First-principles data

hexagonal Ti2Fe12P7 (space group P-6, no. 174) was studied in r²SCAN, where its average volume per atom equals 11.4 Å3/atom.
Within r2SCAN+U, YbCu2Mo3O12 (space group P21/m) is found to have a real part of the dielectric constant at a wavelength of 633 nm of 5.5 and an optical dielectric constant (imaginary part, 633 nm) of 1.6.
orthorhombic Cs2Ce2S5 (space group Cmce, no. 64) was studied in r2SCAN+rVV10 shifted to the HSE06 gap, where its computed absorption onset relative to the band gap equals 0.00 eV, its photon energy at which the direct absorption coefficient reaches 10 μm⁻¹ equals 1.64 eV, its α_direct at λ = 589 nm equals 33 per μm and its ideal PCE at 0.5 μm absorber thickness (direct transitions only) equals 32.4 %.
Within r²SCAN, monoclinic Y3Cu4Ag2 (space group C2/m, no. 12) is found to have an unscreened Drude ħω_p of 4.66 eV, a minimum unscreened plasma energy over polarizations of 3.62 eV, a lowest bulk plasmon energy of 5.06 eV, a localised surface plasmon Q factor (−ε1/ε2) for 633 nm light of 1.4, a solar absorptance of an opaque sample of 30 % and a luminous transmittance of a 10 nm thick film of 46 %.
orthorhombic Nb12ZnGa3 (space group Pmmm, no. 47) was studied in r²SCAN, where its λ_dip (reflectance) equals 470 nm and its dip reflectivity R_dip equals 53 %.
orthorhombic Pb2CoNpO8 (space group Cmmm, no. 65) was studied in r2SCAN+U, where its average Pb Bader charge equals 2.18 e, its average Co Bader charge equals 1.48 e, its average Np Bader charge equals 2.87 e and its average O Bader charge equals -1.09 e.
Within r2SCAN+rVV10, monoclinic Rb3CeU2Se6 (space group C2/m, no. 12) is found to have a me* along a of 0.42 mₑ, an electron m* (∥ b) of 0.43 mₑ and an effective mass of electrons along the ab-plane normal of 0.75 mₑ.
BaS2 (space group C2/c) was studied in r2SCAN+rVV10, where its average volume per atom equals 29.2 Å3/atom. In the lab, it shows a volume of 29.04 Å³/atom (diffraction).
orthorhombic NaYb(CO3)F2 (space group Pnma, no. 62) was studied in r²SCAN, where its electron occupation of the 2p subshell per oxygen atom equals 4.8, its occupied O 2p band centre relative to the VBM equals -2.86 eV, its electron occupation of the 2p subshell per fluorine atom equals 5.6 and its occupied F 2p band centre relative to the VBM equals -3.28 eV.
Within r²SCAN, monoclinic Ca8PtAu2 (space group C2/m, no. 12) is found to have an average volume per atom of 34.3 Å3/atom.
Within r²SCAN, trigonal AgZnIrF6 (space group P-31c, no. 163) is found to have a valence-band separation Ev1 − Ev2 of 0.00 eV.
Within r²SCAN, monoclinic Ag2Au3 (space group C2/m, no. 12) is found to have a ρλ product along the least favorable axis of 10.9 ×10⁻¹⁶ Ω m².
monoclinic K2CeCu2S4 (space group C2/m, no. 12) was studied in r²SCAN, where its formation energy from the elements equals -1.38 eV per atom.
monoclinic NaSr2GaP3 (space group C2/m, no. 12) was studied in r²SCAN, where its average Na Bader charge equals 0.82 e, its average Sr Bader charge equals 1.44 e, its average Ga Bader charge equals 0.74 e and its average P Bader charge equals -1.48 e.
Within r2SCAN+U, monoclinic FeV(PO4)2 (space group P21/m, no. 11) is found to have a total magnetic moment per atom of 0.00 μB per atom.
tetragonal Ba4As2Te (space group I41/amd, no. 141) was studied in r2SCAN+rVV10, where its B/G equals 2.49, its vl equals 2.77 km s⁻¹, its S-wave velocity VS equals 1.41 km s⁻¹, its average elastic wave velocity vm equals 1.58 km s⁻¹, its θD equals 135 K and its minimum lattice thermal conductivity κ_min equals 0.25 W/(m·K).
Within r²SCAN, monoclinic Ba3SrRu2O9 (space group C2/c, no. 15) is found to have an average Ba Bader charge of 1.62 e, an average Sr Bader charge of 1.58 e, an average Ru Bader charge of 2.06 e and an average O Bader charge of -1.17 e.
9R Na was studied in r²SCAN, where its reflectivity (450 nm) equals 94 %, its reflectivity (550 nm) equals 95 %, its reflectivity (633 nm) equals 96 % and its reflectivity (650 nm) equals 96 %.
tetragonal Mg2IrAg (space group P4/mmm, no. 123) was studied in r²SCAN, where its ρλ product along the least favorable axis equals 14.2 ×10⁻¹⁶ Ω m².
orthorhombic TaVPd4 (space group Pmmm, no. 47) was studied in r²SCAN, where its density of states at the Fermi energy equals 0.60 per eV per atom.
K3PrSb2O6 (space group P-3m1) was studied in r²SCAN, where its valence-band hole effective mass within the ab plane equals 1.4 mₑ and its hole mass parallel to the c-axis equals 2.0 mₑ.
Within r²SCAN, Ti4VRu5 (space group P4/mmm) is found to have a free-carrier plasma frequency of 3.47 eV, an rms electron group velocity at EF of 4.42 ×10⁵ m/s, a ρλ of 20.8 ×10⁻¹⁶ Ω m², a minimum plasma energy ħω_p of 3.04 eV, a largest principal plasma frequency of 3.67 eV and a ρλ product along the best axis of 17.9 ×10⁻¹⁶ Ω m².
Within r²SCAN, tetragonal ordered Ba0.5Sr0.5Au (space group P4/mmm, no. 123) is found to have a real part of the dielectric constant at a wavelength of 633 nm of -3.1 and an optical dielectric constant (imaginary part, 633 nm) of 5.7.
Y3Ir7Si4 (space group C2/m) was studied in r²SCAN, where its free-carrier plasma frequency equals 2.58 eV, its rms electron group velocity at EF equals 3.48 ×10⁵ m/s, its ρλ equals 28.8 ×10⁻¹⁶ Ω m², its minimum plasma energy ħω_p equals 1.75 eV, its largest principal plasma frequency equals 3.16 eV and its ρλ product along the best axis equals 21.1 ×10⁻¹⁶ Ω m².